Formula; Symmetry; Theory; Volume [Å³ per atom]; experimental value
Cs2P2Se6; Immm, orthorhombic; r2SCAN+rVV10; 32.2; -
PuAgRbTe3; Cmcm, orthorhombic; r2SCAN+rVV10; 33.8; -
In2Ir2Sr; P2_1/m, monoclinic; r2SCAN; 22.8; -
AgSe2; Pnnm, orthorhombic; r2SCAN; 23.5; -
Ru4NiHf5; P4/mmm, tetragonal; r2SCAN; 16.7; -
IrLaAs2; R-3m, rhombohedral; r2SCAN; 20.6; -
In2Mg4Ba3; C2/m, monoclinic; r2SCAN; 35.1; -
PuTl2NaCl6; P2_1/c, monoclinic; r2SCAN+U; 29.8; -
Bi6InMg8; R-3, rhombohedral; r2SCAN+rVV10; 28.2; -
TaTe3; Cmcm; r2SCAN+rVV10; 26.9; -
Al11La3; Immm, orthorhombic; r2SCAN; 21.0; -
Mo2HoSbO9; C2/c, monoclinic; r2SCAN; 15.4; -
Cs2UBr6 (dicesium uranium hexabromide); Fm-3m, cubic; r2SCAN+U; 39.3; -
InLa2Ge2; P4/mbm, tetragonal; r2SCAN; 26.6; -
ZnRhMg; Imma, orthorhombic; r2SCAN; 15.6; -
SrHg2O2Cl2; P21/c; r2SCAN; 20.6; -
NpHgTl2I6; R3, rhombohedral; r2SCAN+rVV10; 46.6; -
alpha-LaI3O9; -; r2SCAN; 15.6; volume 15.50 Å³/atom (293 K, diffraction)
OsTiLaO6; P312, trigonal; r2SCAN; 13.4; -
C21H15NS; P-1, triclinic; r2SCAN+rVV10; 9.9; -
ScMgRh4In2; P4/mmm; r2SCAN; 15.9; -
K6O2BrCl; Cmmm, orthorhombic; r2SCAN+rVV10; 26.7; -
HfTh8S17; C2/m, monoclinic; r2SCAN; 24.3; -
CoNbGe; Pnma, orthorhombic; r2SCAN; 14.0; -
BeK2GeSe4; I-4, tetragonal; r2SCAN+rVV10; 26.0; -
Zr2Sc6O; C2/m, monoclinic; r2SCAN; 21.3; -
LaMg5Cu2; Immm; r2SCAN; 21.8; -
C16H16I2O14Zn2; C2, monoclinic; r2SCAN+rVV10; 11.5; -
Ni15Mg2Y2; R-3m, rhombohedral; r2SCAN; 12.8; -
Au3IrSr6; P2_1/c, monoclinic; r2SCAN; 34.4; -
NiFe2W; I-4m2, tetragonal; r2SCAN; 12.1; -
K3HoSi2O7; P63/mcm; r2SCAN; 15.3; volume 15.40 Å³/atom (diffraction)